Relaxed structures from a DFT study of interstitial W in As2Se3 (P21/c)

They can include metastable forms and reference structures, such as a clean host or a free molecule. Learned potentials proposed many of the starting structures, and made any amorphous part.

A periodic cell (As24Se36W, charge +2, net moment 2 μB), relaxed in HSE06:
61
Lattice="0 9.9959 0 0.1042 0 12.0943 12.9675 0 0.0064" pbc="T T T"
W 2.169 9.985 0.002
As 12.452 6.731 0.148
As 3.767 6.621 0.154
As 8.007 6.793 0.177
Se 4.323 8.831 0.968
Se 8.671 8.822 1.209
Se 0.271 8.805 1.292
Se 2.107 2.106 1.437
Se 6.223 2.062 1.446
Se 10.575 2.005 1.494
Se 6.325 6.091 1.817
Se 2.344 5.844 1.924
Se 10.964 6.028 1.886
As 10.245 8.108 2.874
As 5.852 8.166 2.9
As 1.805 7.931 2.985
As 0.448 2.902 3.214
As 9.224 3.05 3.216
As 4.883 3.068 3.206
Se 12.921 0.79 4.201
Se 4.297 0.959 4.187
Se 8.607 0.959 4.207
Se 0.339 7.006 4.639
Se 4.586 7.103 4.632
Se 8.888 7.058 4.573
Se 1.993 3.752 4.839
Se 10.855 3.743 4.858
Se 6.458 3.834 4.852
As 2.728 1.73 5.859
As 11.403 1.663 5.889
As 7.094 1.796 5.903
As 1.706 8.248 6.242
As 10.301 8.203 6.206
As 5.994 8.331 6.228
Se 6.56 6.249 7.247
Se 2.43 6.225 7.266
Se 10.936 6.164 7.255
Se 8.504 2.943 7.536
Se 12.814 2.889 7.483
Se 4.091 2.973 7.462
Se 0.139 9.031 7.91
Se 8.794 9.04 7.906
Se 4.47 9.186 7.918
As 8.178 6.948 8.897
As 12.513 6.927 8.901
As 3.978 7.07 8.891
As 2.628 2.042 9.116
As 11.545 1.832 9.216
As 7.144 1.892 9.232
Se 6.417 3.969 10.219
Se 2.098 4.129 10.182
Se 11.072 3.905 10.298
Se 6.815 7.99 10.613
Se 2.332 7.861 10.671
Se 11.176 7.939 10.662
Se 4.164 1.172 10.811
Se 8.716 1.18 10.899
Se 0.112 1.151 11.135
As 9.384 3.207 11.933
As 4.936 3.26 11.96
As 0.684 3.351 11.959

A periodic cell (As24Se36W, charge +1, net moment 1 μB), relaxed in r2SCAN+rVV10:
61
Lattice="0 9.9959 0 0.1042 0 12.0943 12.9675 0 0.0064" pbc="T T T"
As 4.258 5.904 0.148
As 12.285 6.688 0.059
As 8.064 6.809 0.067
W 2.665 7.738 0.794
Se 0.204 8.803 1.052
Se 8.633 8.837 1.175
Se 4.429 9.16 1.303
Se 1.883 1.934 1.49
Se 6.397 1.964 1.483
Se 10.603 2.05 1.464
Se 2.676 5.508 1.841
Se 6.355 6.002 1.769
Se 10.836 5.959 1.834
As 10.213 8.065 2.851
As 6.044 8.068 2.963
As 1.567 8.461 2.998
As 4.891 2.93 3.152
As 0.522 3.014 3.215
As 9.18 3.057 3.174
Se 4.303 0.846 4.23
Se 8.635 0.949 4.215
Se 12.82 0.949 4.273
Se 0.346 6.953 4.459
Se 8.84 7.035 4.549
Se 4.557 7.05 4.564
Se 6.39 3.814 4.824
Se 10.731 3.917 4.817
Se 2.14 3.773 4.854
As 2.761 1.725 5.909
As 7.092 1.798 5.907
As 11.343 1.895 5.944
As 1.621 8.182 6.178
As 5.934 8.224 6.239
As 10.3 8.226 6.163
Se 6.57 6.152 7.24
Se 10.886 6.156 7.208
Se 2.252 6.152 7.285
Se 4.171 2.936 7.502
Se 8.473 3.041 7.496
Se 12.824 3.061 7.519
Se 12.967 9.085 7.779
Se 4.378 9.059 7.89
Se 8.767 9.061 7.866
As 8.187 6.927 8.852
As 12.455 6.985 8.854
As 3.758 6.997 8.992
As 2.798 1.877 9.22
As 7.124 1.922 9.197
As 11.407 2.045 9.218
Se 6.438 3.983 10.233
Se 2.315 3.989 10.288
Se 10.811 4.136 10.256
Se 2.185 8.142 10.519
Se 6.769 7.972 10.571
Se 11.027 7.965 10.594
Se 4.407 0.94 10.768
Se 8.709 1.187 10.878
Se 12.951 1.224 10.881
As 4.982 2.955 11.921
As 9.285 3.241 11.949
As 0.698 3.228 11.959

A periodic cell (As24Se36W, charge -1, net moment 1 μB), relaxed in r2SCAN+rVV10:
61
Lattice="0 9.9959 0 0.1042 0 12.0943 12.9675 0 0.0064" pbc="T T T"
As 12.35 6.704 0.111
As 8.064 6.771 0.133
As 4.21 5.931 0.16
W 2.664 7.69 0.711
Se 0.236 8.807 1.122
Se 8.711 8.819 1.18
Se 4.514 9.142 1.28
Se 1.872 1.883 1.486
Se 6.375 2.049 1.491
Se 10.578 2.046 1.468
Se 2.342 5.359 1.573
Se 10.845 5.907 1.846
Se 6.46 6.002 1.867
As 10.27 8.022 2.862
As 6.056 8.152 2.899
As 1.774 8.478 2.969
As 0.535 2.987 3.21
As 4.871 2.999 3.163
As 9.17 3.075 3.184
Se 4.277 0.901 4.221
Se 8.609 0.953 4.212
Se 12.844 0.916 4.285
Se 0.417 6.979 4.419
Se 4.565 7.072 4.507
Se 8.868 7.01 4.553
Se 6.401 3.838 4.839
Se 10.73 3.9 4.829
Se 2.108 3.8 4.859
As 2.768 1.758 5.927
As 7.06 1.795 5.905
As 11.351 1.864 5.943
As 1.627 8.19 6.139
As 5.945 8.215 6.178
As 10.317 8.196 6.169
Se 10.886 6.142 7.231
Se 2.288 6.186 7.275
Se 6.562 6.167 7.257
Se 4.156 2.963 7.538
Se 8.453 3.007 7.513
Se 12.808 3.027 7.534
Se 4.431 9.108 7.842
Se 12.961 9.088 7.755
Se 8.775 9.06 7.872
As 8.175 6.945 8.888
As 12.466 7.003 8.873
As 3.744 7.087 9.005
As 2.779 1.847 9.228
As 7.087 1.917 9.219
As 11.406 1.988 9.238
Se 6.409 3.997 10.237
Se 2.277 3.96 10.289
Se 10.822 4.103 10.255
Se 2.147 8.209 10.481
Se 6.761 7.958 10.628
Se 11.043 7.954 10.61
Se 4.377 0.945 10.799
Se 8.678 1.183 10.891
Se 12.927 1.167 10.893
As 4.934 3.008 11.923
As 9.279 3.249 11.942
As 0.694 3.227 11.975
